1. SrPtIO6 in P312: DFT-r2SCAN formation energy from the elements -1.1 eV per atom
2. Ti3VMn2 in P4/mmm: DFT-r2SCAN formation energy from the elements -0.1 eV per atom
3. K2TlNp2O7 in Cc: DFT-r2SCAN formation energy from the elements -2.6 eV per atom
4. U2N2Te in I4/mmm: DFT-r2SCAN formation energy from the elements -1.7 eV per atom
5. Ce2H4Se in R-3m: DFT-r2SCAN formation energy from the elements -1.1 eV per atom
6. intermetallic Sm9Ga4 in I4/m: DFT-r2SCAN formation energy from the elements -0.5 eV per atom
7. half-Heusler TiNiSn in F-43m: MS2 formation energy from the elements -0.6 eV per atom
8. CuNb2Se4S2 in C2/m: r2SCAN+rVV10 formation energy from the elements -0.8 eV per atom
9. uranium iron silicide (UFe5Si3) in P4/mmm: DFT-r2SCAN formation energy from the elements -0.3 eV per atom
10. PbSb2Po4 in R-3m: r2SCAN+rVV10 formation energy from the elements -0.1 eV per atom
11. franklinite (ZnFe2O4): HSEsol formation energy from the elements -1.7 eV per atom [experiment: formation enthalpy = -1179.1 kJ/mol, or -1.7458 eV/atom (cubic, 298 K)]
12. cuprostibite (Cu2Sb): revTPSS formation energy from the elements 0.0 eV per atom [experiment: formation enthalpy = -12 kJ/mol (thermochemical compilation)]
13. yttrium platinum antimonide (YPtSb) in F-43m: PBE0 formation energy from the elements -1.5 eV per atom
14. CrH2Br6 in C2/c: r2SCAN+U+rVV10 formation energy from the elements -0.5 eV per atom
15. half-Heusler TiNiSb: revTPSS formation energy from the elements -0.5 eV per atom
16. KMnH2Cl8 in P-1: r2SCAN+U+rVV10 formation energy from the elements -0.9 eV per atom